Computed values

DFT (PBEsol) gives orthorhombic La3Ir4Fe4B6 (Fmm2, orthorhombic) a mean atomic volume of 12.8 A^3/atom. r2SCAN meta-GGA gives monoclinic ordered Sn0.5Ge0.5O2 (P2/c, monoclinic) a lattice parameter a of 4.554 Å, a lattice constant b of 5.515 Å, a unit-cell edge length c of 4.991 Å, a volumetric mass density of 6.771 g/cm^3, a mean nearest-neighbor separation of 1.904 Å and an interaxial angle β in the conventional cell of 92.53 deg. DFT (PBEsol) predicts that orthorhombic VNb2TaO8 (Cmm2, orthorhombic) ((001) plane strained biaxially by -0.5%) has a magnetic moment of 0.26 μ_B/atom. LDA (VWN) gives cubic Laves phase LuFe2 (↑↓↑↓ spin stacking of (001) planes) an electronic DOS in a window of about ±0.2 eV centered on the Fermi energy of 1.741 states/eV per atom and a maximum local spin moment of 1.118 μB. Experimentally, LuFe2 (Fd-3m) has an ordered moment of 1.69 μB (polycrystal, for Fe, 4.2 K, 57Fe spin-echo NMR). rVV10 predicts that 2H-WSe2 (P63/mmc) has a calculated energy gap of 0.92 eV. Experimentally, it has a band gap of 1.2 eV (2H). optB86b-vdW gives orthorhombic Mo2Co3Ni3 (Pmmm, orthorhombic) a DOS at E_F of 1.212 states/eV per atom. r²SCAN+D3(BJ) predicts that hexagonal BiTeCl (P6_3mc, hexagonal) (ε_biax = +1.6% in the (0001) plane, all other strains zero) has a strain energy of 2.740 meV/atom and an average in-plane stress (tensile positive) of 1.101 GPa. PBE+D3(BJ) gives cubic CuIn (Pm-3m, cubic) an electronic DOS in a window of about ±0.2 eV centered on the Fermi energy of 0.413 states/eV per atom. DFT (PBEsol) gives IrAgCuAl9 (P4mm) (+1.5% biaxial strain in the (001) plane) (remark: doubtful) a strain energy of 3.353 meV/atom. MACE-MPA-0 (machine-learned potential) predicts that cubic Fe (Im-3m, cubic) ((001) plane strained biaxially by -1.6%) has a mean atomic volume of 11.7 A^3/atom. Experiment gives unstrained Fe (Im-3m) a volume of 11.78 Å³/atom (298 K, diffraction). MACE-MPA-0 (machine-learned potential) predicts that InGa2AlO6 (Cm) (+2% uniaxial strain along [001]) has a strain energy of 2.991 meV/atom and a uniaxial stress (+ tensile, − compressive) of 4.169 GPa. DFT (PBEsol) predicts that rhombohedral ordered Ga1.5Al0.5O3 (R3, rhombohedral) (uniaxially strained by +1.2% along [11-20]) has a mean atomic volume of 9.5 A^3/atom. DFT (PBEsol) gives tetragonal Ca5OSe4 (I4/mmm, tetragonal) a calculated lowest direct bandgap of 1.661 eV. DFT (PBEsol) gives rock-salt KBr (Fm-3m) a mean atomic volume of 35.2 A^3/atom. When KBr (Fm-3m) is measured, the volume is 35.94 Å³/atom (diffraction). SCAN predicts that wurtzite InAs has a mean atomic volume of 28.3 A^3/atom. In the lab, InAs (F-43m) shows a volume of 27.79 Å³/atom (diffraction). PET-OMAD-S (machine-learned potential) predicts that Cd2PbSe3 (I-4m2) (remark: without LO-TO splitting) has a highest optical phonon frequency at Γ of 176 cm⁻¹. PET-OMat-S (machine-learned potential) gives rhombohedral Mn2CO (R-3m, rhombohedral) (remark: without LO-TO splitting) a highest optical phonon frequency at Γ of 409 cm⁻¹. DFT (PBEsol) predicts that CdSnP2 (R3m) has a lattice parameter a of 4.167 Å, a unit-cell edge length c of 20.21 Å, a volumetric mass density of 4.805 g/cm^3 and a mean nearest-neighbor separation of 2.500 Å. Experimentally, CdSnP2 (chalcopyrite, I-42d) has a density of 4.85 g/cm³ (298 K, X-ray). DFT (PBEsol) predicts that glaserite K1.5Na0.5SO4 has a m_e* of 0.51 m0. PET-OMat-S (machine-learned potential) gives cubic LuH2 ((001) plane strained biaxially by -3%) a strain energy of 8.607 meV/atom and an average in-plane stress (tensile positive) of -4.622 GPa. DFT (PBE) predicts that Pb7C3Ge4 (R3m) has a calculated energy gap of 0.00 eV. AM05 predicts that fluorite CaF2 has a low-frequency dielectric constant of 8.6. Experiment gives CaF2 (Fm-3m) a static permittivity of 6.81 (cubic, single crystal, 300 K). r2SCAN meta-GGA gives rhombohedral ordered In0.6Al0.4As (R3m, rhombohedral) (ε_biax = +2% in the (0001) plane, all other strains zero) a strain energy of 9.595 meV/atom and an average in-plane stress (tensile positive) of 2.822 GPa. DFT (PBEsol) predicts that monoclinic Pb3ZrTi2O9 (Pm, monoclinic) (+3% shear, axes [100] and [010]) (remark: doubtful) has a harmonic mean of the directional hole effective masses of 0.517 m0. PET-OMat-S (machine-learned potential) gives rhombohedral ordered Al0.8In0.2N (R-3m, rhombohedral) an incompressibility of 218 GPa. DFT (PBEsol) predicts that orthorhombic FeCo2Ni4Cu (Pmm2, orthorhombic) has an electronic DOS in a window of about ±0.2 eV centered on the Fermi energy of 0.928 states/eV per atom, a near-E_F spin polarization of -64.55 % and a maximum local spin moment of 2.630 μB. r2SCAN meta-GGA gives rhombohedral ordered In0.5Al0.5As0.5Sb0.5 (R3m, rhombohedral) a mean atomic volume of 28.9 A^3/atom. DFT-LDA predicts that Y2HfSiO7 (Cm) (+0.5% uniaxial strain along [001]) (remark: doubtful) has a harmonic mean of the directional hole effective masses of 1.624 m0. DFT (PBEsol) predicts that wurtzite CdS (P6_3mc, hexagonal) ((0001) plane strained biaxially by +3%) (remark: without LO-TO splitting) has a highest optical phonon frequency at Γ of 285 cm⁻¹. Experiment gives CdS (F-43m) a highest zone-centre phonon of 246 cm⁻¹ (film, 4.1 nm, 100 K, in situ resonant Raman). r²SCAN+D3(BJ) gives B2NP (P3m1) a mean atomic volume of 10.0 A^3/atom. DFT (PBE) gives cotunnite-type SrH2 (Pnma) (-3.6% biaxial strain in the (001) plane) a low-frequency dielectric constant of 9.8. DFT (PBEsol) predicts that cubic Cs2SiF6 (Fm-3m, cubic) (external pressure of 5 GPa) has a low-frequency dielectric constant of 4.3.